LaNi2GeSb in P4/nmm, #129 was studied in TM, where its computed Eg equals 0.00 eV.
Within PBEsol+D3(BJ), Mg2Zn8Se2TeS7 in Pm is found to have a computed Eg of 1.15 eV.
The (001) surface plane of NaAsS2 in C2/c, #15 (11.0 Å thick film) was studied in HSE12, where its computed Eg equals 2.20 eV. In experiments on bulk NaAsS2 (P21/c), the band gap is 2.23 eV.
Within HISS, the (010) surface plane of Sr4SbBr5 in C2/m, #12 (4.6 Å thick film) is found to have a computed Eg of 2.26 eV.
Within hybrid DFT (HSE06), the (010) surface of In4PAs3 in Cm (6.4 Å film) is found to have a computed Eg of 1.09 eV.
Within DD-RSH-CAM, MoO3-II in P2_1/m, #11 is found to have a computed Eg of 3.98 eV. In the lab, MoO3 (Pnma) shows a band gap of 2.9 eV (crystalline).
Within hybrid DFT (HSE06), SrAl2Ge2O8 in P-3, #147 is found to have a computed Eg of 5.73 eV.
The (11-20) surface plane of vanadium thallium fluoride VTlF2 in R-3m, #166 (9.8 Å thick film) was studied in HSEsol, where its computed Eg equals 0.00 eV.
Within PBEsol+SOC, the cobalt palladium copper oxide Co2PdCuO in P4/mmm, #123 is found to have a computed Eg of 0.00 eV.
Within LDA (VWN), a (10-10)-oriented slab of intermetallic MgPd3Cu2 (~7 Å thick ({211} of the parent cubic lattice), outermost Cu replaced by Au) is found to have a computed Eg of 0.00 eV.
Within HSE12s, a free-standing 2D crystal of W2SeTe3 in P2_1/m, #11 (number of layers: 1) is found to have a computed Eg of 1.47 eV.
A sheet of alpha-ZrNCl in Pmmn (1 layer) was studied in TM, where its computed Eg equals 1.95 eV. Experimentally, bulk ZrNCl (R-3m) has a band gap of 2.5 eV.
the rubidium aluminum bismuth hydride RbAlBiH in P3m1, #156 was studied in PBEsol0, where its computed Eg equals 1.75 eV.
KNO2 in P2_1/c, #14 was studied in HSEsol, where its computed Eg equals 4.59 eV.
The (11-20) surface plane of potassium chromium osmium oxide KCrOsO6 in P312, #149 (7.6 Å thick film) was studied in HSEsol (remark: not the ground state), where its computed Eg equals 0.90 eV.
Within DFT (PBEsol), the (110) surface plane of intermetallic TaNbMoMn in P4mm, #99 (11.0 Å thick film) is found to have a computed Eg of 0.00 eV.